Calculated properties

| Compound | Space group | System | Method | Remark | Volume [Å³ per atom] | measured |
|---|---|---|---|---|---|---|
| F | R-3m | P = 6 GPa | r2SCAN+D3(BJ) | doubtful | 10.7 | - |
| MgSiO3 | P21/m | - | r2SCAN+rVV10 | - | 10.9 | MgSiO3 (Pbca): volume = 10.43 Å³/atom (diffraction) |
| SrPbSn2O6 | R3 | +1.6% uniaxial strain along [0001] | DFT-PBEsol | - | 15.1 | - |
| kesterite Cu2ZnGeS4 | I-4 | - | rev-vdW-DF2 | - | 19.1 | - |
| ordered BeSe0.25Te0.75 | P-4m2 | P = 6 GPa | GFN1-xTB (tight binding) | - | 19.2 | - |
| Al3P2As | P3m1 | - | PET-OMat-S (machine-learned potential) | - | 21.7 | - |
| HgAgNaGeSSe3 | P1 | +2% isotropic strain within the (010) plane | DFT-PBEsol | - | 26.2 | - |
| CdBa2B2O6 | C2/m | uniaxial strain ε = +2% along [010] | DFT-PBEsol | - | 13.5 | - |
| ordered Mg1.5Zn0.5In | P4/mmm | - | hybrid DFT (HSE06) | - | 21.5 | - |
| rock-salt CuO | - | - | vdW-DF-C09 | - | 9.2 | CuO (C2/c): volume = 10.13 Å³/atom (diffraction) |
| Li2BaMg2Ga2 intermetallic | R-3m | - | hybrid DFT (HSE06) | - | 24.5 | - |
| vanadium niobium nitride (VNb2N3) | Cm | - | DFT-PBEsol | - | 10.0 | - |